Computed values

| crystal | space group | system | measured | theory | volume [Å³/atom] |
|---|---|---|---|---|---|
| Li2NbSbO6 | R3 | R3 order with 46% unlike pairs | - | SevenNet-0 (machine-learned potential) | 11.8 |
| In2NP | P-6m2, #187 | - | - | MACE-MPA-0+D3(BJ) (machine-learned potential) | 19.9 |
| WMo2Si6 (tungsten molybdenum silicide) | C222, #21 | ε_[001] = -1.6%, uniaxial | - | PET-OMAD-S+D3(BJ) (machine-learned potential) | 12.7 |
| ice VIII (H2O) | - | - | volume = 6.20 Å³/atom (diffraction) | PBE+D3(BJ) | 6.3 |